Computed values

AlBN2 [Pmm2, #25] | r2SCAN+D3(BJ) | unit-cell edge length a: 2.751 Å | length of lattice vector b: 6.814 Å | unit-cell parameter c: 9.928 Å | ρ: 2.349 g/cm3 | avg. NN distance r_NN: 1.543 Å | minimum distance from N to its nearest neighbors: 1.417 Å
InBSb2 [P3m1, #156] | GGA-PBEsol | ρ: 6.058 g/cm3 | avg. NN distance r_NN: 2.429 Å | unit-cell edge length a: 4.042 Å | unit-cell parameter c: 7.153 Å | average B-site bond length (4 nearest neighbors): 2.390 Å
AgZnPt2 [P4/mmm, #123] | rSCAN | density of electronic states g(E) within roughly 0.2 eV on either side of the Fermi level: 0.423 states/eV per atom
Al5Cu4Ag3 [Cmm2, #35], at 5 GPa | GGA-PBE | calculated electronic band gap: 0.0 eV
SnGe7 [Pmm2, #25] | r²SCAN | atomic volume: 24 Å³/atom
WSeTe [P-6m2, #187], (0001) in-plane biaxial strain of -1% | HSE06@PBE (remark: doubtful: the step to a band edge, which was taken from another method's bands, may not hold here) | calculated electronic band gap: 1.2 eV
CdRbF3 [Pm-3m, #221], constrained to the CsCdF3 lattice | PBE+D4 | static dielectric constant ε_0: 18
cubic Ag2O [Pn-3m, #224] | GGA-PBEsol | C11: 89.45 GPa | C12: 87.30 GPa | C44: -2.07 GPa
rock-salt SnSb | GGA-PBEsol | density of electronic states g(E) within roughly 0.2 eV on either side of the Fermi level: 0.443 states/eV per atom | average Fermi velocity: 13.60 10⁵ m/s
BiRbCs2F6 [Fm-3m, #225] | PET-MAD-S 1.6 (machine-learned potential) | atomic volume: 24 Å³/atom; vs expt.: volume = 22.96 Å³/atom (diffraction)
Sc2InN3 [P-3m1, #164] | MACE-MPA-0 (machine-learned potential) | VRH shear modulus G: 107.9 GPa | Hill-averaged Young's modulus: 268.6 GPa | C11: 375.3 GPa | C12: 116.7 GPa | C13: 83.00 GPa | C33: 282.6 GPa
Ag3In3Bi2 [Pm] | PBE+D3 | density of electronic states g(E) within roughly 0.2 eV on either side of the Fermi level: 0.390 states/eV per atom
MoCrTaC3 [P3m1, #156] | MACE-MPA-0 (machine-learned potential) | atomic volume: 10 Å³/atom
marcasite FeS2, -1.6% [001] uniaxial strain | GGA-PBE | strain energy: 3.011 meV atom⁻¹ | σ (uniaxial, tension positive): -4.415 GPa
beta-Li2SO4 [P21/c], -2.25% uniaxial strain along [010] | r2SCAN+D3(BJ) | strain energy: 0.982 meV atom⁻¹ | σ (uniaxial, tension positive): -1.218 GPa
Bi4Se3 [R-3m, #166] | SCAN (remark: doubtful: it includes the strain energy of another functional's geometry) | E_f: -0.2 eV per atom
InP [P63/mmc] | revPBE (remark: doubtful: it includes the strain energy of another functional's geometry) | energy difference ΔE with respect to the zincblende phase: 328.5 meV atom⁻¹
WS2 [P63/mmc, #194], (0001) in-plane biaxial strain of +1.2% | PBE+D3(BJ) | unit-cell edge length a: 3.191 Å | unit-cell parameter c: 12.08 Å | ρ: 7.733 g/cm3 | avg. NN distance r_NN: 2.415 Å | minimum distance from W to its nearest neighbors: 2.415 Å | longest W–neighbour distance in the first coordination sphere: 2.415 Å; vs expt.: unstrained WS2 (2H, P63/mmc): a = 3.153, c = 12.323 Å; unstrained WS2 (P63/mmc): density = 7.73 g/cm³
Ni4CoMn3 [Cmmm, #65], +1.6% equibiaxial strain in (001), other strain components zero | GGA-PBE (remark: doubtful) | net magnetization: 1.9 μB per atom
Sc4In3N7 [C2/m] | SevenNet-l3i5 (machine-learned potential) | VRH shear modulus G: 100.4 GPa | Hill-averaged Young's modulus: 255.6 GPa | ν_H: 0.272 | isotropic aggregate V_P: 7.288 km/s | v_t (polycrystal): 4.077 km/s | θ_D from the mean sound velocity: 586.7 K
PdSe2 [Pa-3, #205] | PET-OMat-S (machine-learned potential) | atomic volume: 21 Å³/atom; vs expt.: PdSe2 (Pbca): volume = 21.20 Å³/atom (diffraction)
Ta2NbC3 [C2/c] | GGA-PBEsol | density of electronic states g(E) within roughly 0.4 eV on either side of the Fermi level: 0.337 states/eV per atom
NiPtK4H4 [P4/mmm, #123], -3% [110] uniaxial strain | MACE-MPA-0+D3(BJ) (machine-learned potential) | strain energy: 1.948 meV atom⁻¹ | σ (uniaxial, tension positive): -1.076 GPa
Ta2Nb [P-3m1, #164] | PBEsol+SOC | density of electronic states g(E) within roughly 0.2 eV on either side of the Fermi level: 1.326 states/eV per atom | average Fermi velocity: 4.408 10⁵ m/s
GePbCSn [P3m1, #156] | GGA-PBEsol | E_f: 0.7 eV per atom
CuSbPCl [P3m1, #156] | MACE-MPA-0+D3(BJ) (machine-learned potential) (remark: without LO-TO splitting) | highest-frequency Γ mode without LO–TO splitting: 241 cm-1
Sr2ZrPbO6 [Pmm2] | MACE-MPA-0 (machine-learned potential) | atomic volume: 16 Å³/atom
monoclinic InSe [C2/m, #12] | LDA (VWN) | hole effective mass (harmonic mean over directions): 0.213 m_0; vs expt.: InSe (γ, R3m): hole mass = 0.17 m_e (along c, photoluminescence)
WO3 [P4/nmm] | GGA-PBEsol | atomic volume: 14 Å³/atom; vs expt.: volume = 13.83 Å³/atom (diffraction)
VErC2 [R-3m, #166] | r²SCAN | E_f: -0.5 eV per atom
trigonal Te [P3121, #152], +3% [1-100] uniaxial strain | PBE+D3(BJ) | strain energy: 2.560 meV atom⁻¹ | σ (uniaxial, tension positive): 0.818 GPa
Al2GaInP4 [R3m, #160], -3% equibiaxial strain in (0001), other strain components zero | HSE | calculated electronic band gap: 1.6 eV